| Formula | Symmetry | System | observed | Theory | Volume per atom [Å^3/atom] |
|---|---|---|---|---|---|
| Sn₃Si₄Ge₇ | R3m | -1.6% biaxial strain in the (0001) plane | - | DFT (PBE) | 24.6 |
| Ba₂TiPbO₆ | Amm2 | - | - | DFT (PBEsol) | 14.4 |
| tungsten disulphide | P4₂/mnm | - | WS2 (R3m): volume 17.74 Å³/atom (diffraction) | DFT (PBEsol) | 18.0 |
| VReS₂Te₂ | P-6m2 | - | - | DFT (LDA) | 18.6 |
| beta-tin(II) selenide | Cmcm | +1% biaxial strain in the (010) plane | unstrained SnSe (Fm-3m): volume 27.27 Å³/atom (diffraction) | rev-vdW-DF2 | 27.3 |
| klockmannite copper monoselenide | P6₃/mmc | - | volume 19.31 Å³/atom (diffraction) | DFT (PBE) | 20.6 |
| Y₂Co₂O₃S₃ | P-4m2 | - | - | CHGNet 0.3.0 (machine-learned potential) | 16.3 |
| spinel cadmium chromite | - | spins ferromagnetic | CdCr2O4 (Fd-3m): volume 11.34 Å³/atom (diffraction) | DFT (PBEsol) | 11.3 |